DFT results

Q: What does DD-r2SCANH+SOC give for Y2Se3 (R-3c) (on the lattice of Sc2Se3)?
A: The computed E$_{g}$ (direct) is 3.017 eV.

Q: What does TPSSh give for TiSiC$_{2}$ (P$\bar{4}$m2) (pressurized to 5 GPa)?
A: The computed E$_{g}$ (direct) is 1.217 eV.

Q: What does HISS give for Rb$_{2}$Cu$_{2}$SSe (Amm2)?
A: The computed E$_{g}$ (direct) is 3.075 eV.

In the lab, Cd2ZnSe3 (alloy, P63mc) at ambient pressure shows a band gap of 1.99 eV (295 K, photoluminescence).
Task: estimate the vdW-DF3-opt1 result for Cd$_{2}$ZnSe$_{3}$ (I$\bar{4}$m2) (pressurized to 3 GPa).
Answer: computed E$_{g}$ (direct) 0.766 eV

Task: estimate the HSE result for Mg4SnS4Te (R3m).
Answer: computed E$_{g}$ (direct) 2.310 eV and reciprocal of the direction-averaged inverse hole effective mass 0.457 m0

Task: estimate the revPBE0 result for CaAg$_{2}$S$_{4}$ (I4$_{1}$/a).
Answer: computed E$_{g}$ (direct) 0.956 eV

Q: What does DFT-LDA give for ZrSnO4 (Cmmm)?
A: The computed E$_{g}$ (direct) is 2.046 eV.

Q: What does r2SCAN+rVV10 give for SnCl$_{3}$ (R$\bar{3}$)?
A: The computed E$_{g}$ (direct) is 3.268 eV.

Task: estimate the evGW0@r2SCAN result for Ca$_{2}$AgO$_{6}$I (R3) (+3% uniaxial strain parallel to [1$\bar{1}$00]).
Answer: computed E$_{g}$ (direct) 3.833 eV

Task: estimate the HSE06+D3(BJ) result for Te2Se (R3m) (-2% biaxial strain in the (0001) plane).
Answer: computed E$_{g}$ (direct) 1.060 eV

Q: What does HSE give for KAg2CuO2 (I4/mmm) (on the lattice of KNa2CuO2) (remark: doubtful)?
A: The computed E$_{g}$ (direct) is 2.707 eV.

Task: estimate the HSE result for NaAgCdPbO4 (I-4) (remark: doubtful).
Answer: computed E$_{g}$ (direct) 1.139 eV

Task: estimate the HSE result for CdGaSbS (R3m) (-0.8% biaxial strain in the (11-20) plane).
Answer: computed E$_{g}$ (direct) 0.895 eV, energy relative to the unstrained structure 1.752 meV/atom and average in-plane stress (tensile positive) -0.900 GPa

Q: What does HSE give for Cd$_{6}$S$_{3}$Se$_{2}$Te (P3m1)?
A: The computed E$_{g}$ (direct) is 0.765 eV and the reciprocal of the direction-averaged inverse hole effective mass is 0.349 m0.

Task: estimate the HSE result for CaMgS$_{2}$O$_{8}$ (P$\bar{3}$m1).
Answer: computed E$_{g}$ (direct) 7.840 eV

Q: What does LAK give for PbN3Cl (P2_1/m, No. 11) (+2.4% uniaxial strain along [001])?
A: The computed E$_{g}$ (direct) is 3.461 eV.

Q: What does SCAN give for ZrAuAl (F$\bar{4}$3m) ((001) biaxial strain, ε$_{∥}$ = +2%, ε$_{⊥}$ = 0)?
A: The computed E$_{g}$ (direct) is 0.635 eV.

Q: What does DD-PBE0 give for ordered Al$_{1.5}$In$_{0.5}$S$_{3}$ (R3)?
A: The computed E$_{g}$ (direct) is 3.291 eV.

Task: estimate the r²SCAN result for Ca3Hf2ZrO9 (Cmmm).
Answer: computed E$_{g}$ (direct) 4.409 eV

Q: What does WC give for Al$_{4}$P$_{2}$AsSb (P3m1) (fixed Ga$_{4}$P$_{2}$AsSb cell)?
A: The computed E$_{g}$ (direct) is 0.496 eV.

Task: estimate the r2SCAN0 result for NaK$_{3}$ZrSe$_{4}$ (P$\bar{4}$3m) (fixed NaAg$_{3}$ZrSe$_{4}$ cell).
Answer: computed E$_{g}$ (direct) 3.480 eV

Measurements on ZnTe (P63mc) find a band gap of 2.3 eV (nanostructure, micro-photoluminescence of single nanowires at room temperature).
Q: What does DFT-LDA give for wurtzite zinc telluride (-1.5% uniaxial strain parallel to [11$\bar{2}$0])?
A: The computed E$_{g}$ (direct) is 1.318 eV.

Task: estimate the HISS+SOC result for In$_{2}$Al$_{5}$P$_{7}$ (I$\bar{4}$m2) (fixed In$_{2}$Al$_{5}$As$_{7}$ cell).
Answer: computed E$_{g}$ (direct) 2.532 eV

Q: What does GLLB-SC give for 3R-silver aluminum oxide (pressurized to 1.5 GPa)?
A: The computed E$_{g}$ (direct) is 4.098 eV.

Q: What does ωB97X give for GaAl$_{2}$PAs$_{2}$ (P3m1) ((0001) plane strained biaxially by -1.2%)?
A: The computed E$_{g}$ (direct) is 6.940 eV, the energy relative to the unstrained structure is 4.673 meV/atom and the average in-plane stress (tensile positive) is -2.525 GPa.

Q: What does WC give for CaHgCl$_{2}$ (R$\bar{3}$m) (applied [0001]–[11$\bar{2}$0] shear of +2.25%)?
A: The computed E$_{g}$ (direct) is 3.427 eV.

Task: estimate the HSE06+D3 result for CH$_{3}$Cl (Cmc2$_{1}$) (pressurized to 6 GPa).
Answer: computed E$_{g}$ (direct) 7.586 eV

Task: estimate the rVV10 result for InAlS2 (Cm).
Answer: computed E$_{g}$ (direct) 1.217 eV

Task: estimate the rSCAN result for ZnGaAlS$_{2}$O$_{2}$ (C2).
Answer: computed E$_{g}$ (direct) 2.095 eV

Task: estimate the r2SCAN0 result for ordered Sn$_{0.5}$Ge$_{0.5}$O$_{2}$ (I$\bar{4}$m2) ((001) plane strained biaxially by +1%).
Answer: computed E$_{g}$ (direct) 4.883 eV

Task: estimate the HSE06+D3(BJ) result for zinc silicon nitride (R3m) ((10$\bar{1}$0) plane strained biaxially by -1%).
Answer: computed E$_{g}$ (direct) 2.101 eV

Experiment gives TiO2 (anatase, I41/amd) a smallest direct gap of 3.98 eV (experiment quoted from earlier work).
Q: What does HSE give for titania (Pmmn)?
A: The computed E$_{g}$ (direct) is 4.756 eV.